Calculated properties

According to MN15, W substituting for Pt in PtN2 in Pa-3 (1 in 8) has a calculated largest gap near E$_F$ of 0.331 eV, a calculated energy gap between occupied and unoccupied states of 0.000 eV, a total spin moment per cell of 2 μB and a maximum site-projected spin moment of 1.753 μB. At the HSE06 level, a substitutional silver impurity at the copper site in NaTl$_3$Cu$_4$Te$_2$O$_{12}$ in C2/m, monoclinic (1 of 8 replaced) (remark: not the ground state) shows a calculated largest gap near E$_F$ of 1.925 eV, a calculated energy gap between occupied and unoccupied states of 1.925 eV and a maximum site-projected spin moment of 0.741 μB. At the r²SCAN level, a neutral lead vacancy in a sheet of In$_2$PbF$_4$ (supercell size: 28 atoms) shows a calculated largest gap near E$_F$ of 1.959 eV and a calculated energy gap between occupied and unoccupied states of 0.081 eV. According to HSE06, a neutral sodium-on-mercury antisite in NaHgF$_3$ in R3c, rhombohedral (supercell size: 40 atoms) has a calculated largest gap near E$_F$ of 3.301 eV, a calculated energy gap between occupied and unoccupied states of 0.000 eV, a total spin moment per cell of 1 μB and a maximum site-projected spin moment of 0.079 μB. According to B3PW91, a neutral cadmium vacancy in TlCdF$_2$Cl in P4mm, tetragonal (supercell size: 30 atoms) has a calculated largest gap near E$_F$ of 3.000 eV and a calculated energy gap between occupied and unoccupied states of 3.000 eV. According to HSE06, a substitutional aluminum impurity at the indium site in chalcopyrite silver indium disulfide (1 of 8 replaced) has a calculated largest gap near E$_F$ of 1.654 eV and a calculated energy gap between occupied and unoccupied states of 1.654 eV. Measurements on undoped AgInS2 (chalcopyrite, I-42d) find a band gap of 1.87 eV (300 K). According to DD-r²SCANH, In2Al3P3As2 in Cm has a calculated largest gap near E$_F$ of 2.224 eV and a calculated energy gap between occupied and unoccupied states of 2.224 eV. According to HSE06, In3Al2P5 in Cm has a calculated largest gap near E$_F$ of 1.958 eV and a calculated energy gap between occupied and unoccupied states of 1.958 eV. As measured, In3Al2P5 (alloy, P63mc) has a band gap of 2.23 eV (nanostructure, 300 K, photoluminescence). According to HSE06, Rb$_2$ZnAsH in P2$_1$/m, monoclinic has a calculated largest gap near E$_F$ of 2.271 eV and a calculated energy gap between occupied and unoccupied states of 2.271 eV. According to HSE12, a neutral hafnium vacancy (site 3 of 3) in a sheet of ordered HfS$_{0.5}$Se$_{1.5}$ (supercell size: 36 atoms) has a calculated largest gap near E$_F$ of 0.775 eV, a total spin moment per cell of 4 μB and a maximum site-projected spin moment of 0.487 μB. According to HSE06, chalcopyrite CuBSe2 in I-42d has a calculated largest gap near E$_F$ of 2.425 eV and a calculated energy gap between occupied and unoccupied states of 2.425 eV. At the r²SCAN+D3(BJ) level, a substitutional zinc impurity at the silver site in AgNCO in Cmcm, orthorhombic (8.33% Zn substitution) shows a calculated largest gap near E$_F$ of 1.802 eV and a calculated energy gap between occupied and unoccupied states of 0.000 eV. When undoped AgNCO (Cmcm) is measured, the optical gap is 4.0 eV (optical). According to SG4, K$_2$YBiS$_4$ in P2/m, monoclinic has a calculated largest gap near E$_F$ of 2.120 eV and a calculated energy gap between occupied and unoccupied states of 2.120 eV. At the HSE06 level, Mg$_3$CdZn$_2$S$_6$ in R3m, rhombohedral shows a calculated largest gap near E$_F$ of 3.021 eV and a calculated energy gap between occupied and unoccupied states of 3.021 eV. According to HSE06, a substitutional tin impurity at the antimony site (site 2 of 2) in a sheet of Bi$_3$InSb$_2$Te$_9$ (1 of 4 replaced) has a calculated largest gap near E$_F$ of 0.710 eV and a calculated energy gap between occupied and unoccupied states of 0.000 eV. According to HSE06, a substitutional cesium impurity at the rubidium site in Rb$_2$ZrBr$_6$ in I4/m, tetragonal (1 of 8 replaced) has a calculated largest gap near E$_F$ of 3.913 eV and a calculated energy gap between occupied and unoccupied states of 3.913 eV. According to LDA, MgSn$_2$ZnO$_4$ in Pm, monoclinic has a calculated largest gap near E$_F$ of 1.615 eV and a calculated energy gap between occupied and unoccupied states of 1.615 eV. According to HSE06+D3(BJ), neutral oxygen in an interstitial position in RbTaSBr$_4$ in C2, monoclinic (supercell size: 28 atoms) has a calculated largest gap near E$_F$ of 2.312 eV and a calculated energy gap between occupied and unoccupied states of 2.312 eV. According to HISS, a substitutional tellurium impurity at the sulfur site (site 1 of 6) in NaNbS$_6$ in Cc, monoclinic (1 of 24 replaced) has a calculated largest gap near E$_F$ of 2.715 eV and a calculated energy gap between occupied and unoccupied states of 2.715 eV. At the HSE06 level, a substitutional nickel impurity at the vanadium site in B-vanadia in C2/c, monoclinic (1 of 8 replaced) shows a calculated largest gap near E$_F$ of 2.000 eV, a calculated energy gap between occupied and unoccupied states of 2.000 eV, a total spin moment per cell of 1 μB and a maximum site-projected spin moment of 0.866 μB. In the lab, undoped V2O5 (orthorhombic, Pmmn) shows a band gap of 2.24 eV (semiconducting state, below transition temperature). At the M05-2X level, neutral neon in an interstitial position in RbGaSbH in P3m1, trigonal (supercell size: 36 atoms) shows a calculated largest gap near E$_F$ of 3.907 eV and a calculated energy gap between occupied and unoccupied states of 3.907 eV. According to optPBE-vdW, As substituting for O in delafossite ScCuO2 in R-3m (7.14% As) has a calculated largest gap near E$_F$ of 1.427 eV and a calculated energy gap between occupied and unoccupied states of 0.000 eV. In experiments on undoped ScCuO2 (3-layer polytype, R-3m), the optical gap is 3.88 eV (powder, UV-vis absorption spectra). According to HSE06, a neutral Cu vacancy in MgPdCuO4 in Imma (28-atom cell) has a calculated largest gap near E$_F$ of 0.936 eV, a calculated energy gap between occupied and unoccupied states of 0.936 eV, a total spin moment per cell of 1.001 μB and a maximum site-projected spin moment of 0.754 μB. At the HSE06 level, a neutral germanium vacancy (site 3 of 3) in Ti$_5$Pt$_3$Ni$_2$Ge$_5$ in C2, monoclinic (supercell size: 30 atoms) shows a calculated largest gap near E$_F$ of 0.550 eV, a calculated energy gap between occupied and unoccupied states of 0.550 eV, a total spin moment per cell of 2 μB and a maximum site-projected spin moment of 0.478 μB.